formula	symmetry	case	method	remark	result	lab value
N₄TaTiW₂	P3m1	P = 6 GPa	RPBE	-	electronic density of states near the Fermi level (within about 0.2 eV) 0.501 states/eV per atom	-
cubic zirconium dioxide	Fm3̄m	-	DFT (PBE)	-	E_f -3.4 eV/atom	ZrO2 (phase not stated): formation enthalpy = -1100 kJ/mol (298 K)
Al₃As₄In	Amm2	-	HSE03	-	computed band gap E_g 1.8 eV	-
CrO₄Ti	Pmn2₁	+2.25% shear, axes [010] and [001]	DFT (PBEsol)	-	computed band gap E_g 0.0 eV	-
GaIn₃Sb₄	R3m	-	r2SCAN meta-GGA	-	lattice constant a 4.564 Å; c-axis lattice parameter 44.79 Å; mass per unit volume 5.557 g/cm3; nearest-neighbor distance averaged over all atoms 2.769 Å	-
alpha-cristobalite silicon dioxide	-	+2.4% (001) biaxial strain	DFT (PBEsol)	-	atomic volume 16 Å³ per atom	unstrained SiO2 (P41212): volume = 14.40 Å³/atom (338 K, diffraction)
Ge₂S₅Sc₂	P3̄m1	-	DFT-LDA	-	directionally averaged hole effective mass (harmonic mean) 0.602 m0	-
AlInO₃	R3c	-4.5% strain applied along the [112̄0] axis	GW (G0W0 from PBE)	-	computed minimum direct energy gap 4.452 eV	-
CdMnSe₂	Pm	+1% (100) biaxial strain	PBE0	-	magnetic moment 0.0 Bohr magnetons per atom	-
CoFe₂MnNi₈	P4/mmm	-	DFT (PBE)	-	E_f -0.1 eV/atom	-
AlIn₄Sb₅	Imm2	+3.38% shear, axes [100] and [001]	DFT (PBEsol)	-	energy difference ΔE with respect to the unstrained lattice 3.292 meV/atom; σ_shear 0.951 GPa	-
LiO8	C2/m	+2% biaxial strain in the (001) plane	rev-vdW-DF2	-	atomic volume 11 Å³ per atom	-
AlFe₃GeMo₃	Pm	-	DFT (PBE)	-	atomic volume 14 Å³ per atom	-
Pb6O	P-31c	-1% biaxial strain in the (0001) plane	DFT (PBE)	doubtful	energy difference ΔE with respect to the unstrained lattice 0.403 meV/atom	-
AlGaN₃Sc	Cmmm	-	SevenNet-l3i5 (machine-learned potential)	-	atomic volume 10 Å³ per atom	-
NiFe2	P-3m1	-	MACE-MPA-0 (machine-learned potential)	-	atomic volume 12 Å³ per atom	-
In₂Si₂O₇ (indium disilicate)	C2/m	-	DFT (PBE)	-	mass per unit volume 4.843 g/cm3; nearest-neighbor distance averaged over all atoms 1.732 Å; lattice constant a 6.720 Å; b-axis length 8.746 Å; c-axis lattice parameter 4.763 Å; cell angle beta (conventional cell) 103.0 °	density = 5112 kg/m³, a = 6.626, b = 8.604, c = 4.707 Å (single crystal, 300 K, single-crystal X-ray diffraction, on the paper's own axes)
ZrGeO4	I-4m2	-	HSE06@PBE	-	computed minimum direct energy gap 5.100 eV	-
CdSe5	Pmn21	-	PBE+D3(BJ)	-	directionally averaged hole effective mass (harmonic mean) 0.762 m0	-
GeN₄Si₂	Pm	+2% strain applied along the [010] axis	GFN1-xTB (tight binding)	-	atomic volume 12 Å³ per atom	-
CoFeMnPd	Pmmm	-	DFT (PBE)	-	electronic density of states near the Fermi level (within about 0.2 eV) 1.439 states/eV per atom; mean magnitude of the group velocity on the Fermi surface 2.674 10⁵ m/s; spin polarization near the Fermi level -15.61 %; maximum atom-resolved spin moment 2.920 μB	-
CsKTe	F4̄3m	-	DFT (PBEsol)	-	atomic volume 51 Å³ per atom	-
Ca₃F₈Zn	Cmmm	-3.6% biaxial strain parallel to (100), zero out-of-plane strain	PBE+U	-	electron band mass 0.59 m0	-
N₂VZr	P6̄m2	-	AM05	-	computed band gap E_g 0.0 eV	-
B2 CuTi	Pm3̄m	starting model isostructural with CsCl	EAM (force field)	-	energy difference ΔE with respect to the P3m1 phase -193.9 meV/atom	-
S₂Se₂SnZr	-	2D form	DFT (PBE)	-	lattice constant a 3.730 Å; b-axis length 6.581 Å; nearest-neighbor distance averaged over all atoms 2.638 Å; thickness between the outermost atoms 3.294 Å; shortest bond length from Zr to its first coordination sphere 2.606 Å; first-shell Zr bond distance (max.) 2.704 Å	-
GeSiSn₂	P3m1	-	DFT (PBE)	-	lattice constant a 4.325 Å; c-axis lattice parameter 7.115 Å; mass per unit volume 4.871 g/cm3; nearest-neighbor distance averaged over all atoms 2.646 Å; shortest bond length from Ge to its first coordination sphere 2.664 Å; first-shell Ge bond distance (max.) 2.689 Å	-
Co2PtSi6	P-3m1	-	DFT-LDA	-	electronic density of states near the Fermi level (within about 0.2 eV) 0.248 states/eV per atom	-
C₄CoSc₃	Immm	-	DFT-LDA	-	atomic volume 11 Å³ per atom	volume = 11.11 Å³/atom (293 K, diffraction)
BaFe₂OS₂	Pmmn	-	DFT (PBEsol)	-	lattice constant a 3.863 Å; b-axis length 9.447 Å; c-axis lattice parameter 6.469 Å; mass per unit volume 4.630 g/cm3; nearest-neighbor distance averaged over all atoms 2.149 Å	a = 3.998, b = 9.546, c = 6.453 Å (1.8 K, neutron powder diffraction, on the paper's own axes)
cubic STO	Pm3̄m	+0.75% (001) biaxial strain	AM05	-	electron band mass 0.55 m0	SrTiO3 (Pm-3m): electron mass = 1.5 mₑ (a cyclotron mass, at a low temperature, by quantum oscillations, on electron-doped single crystals)
PtSi₄Ti₃	Pm	-1.5% strain applied along the [001] axis	DFT (PBEsol)	-	atomic volume 14 Å³ per atom	-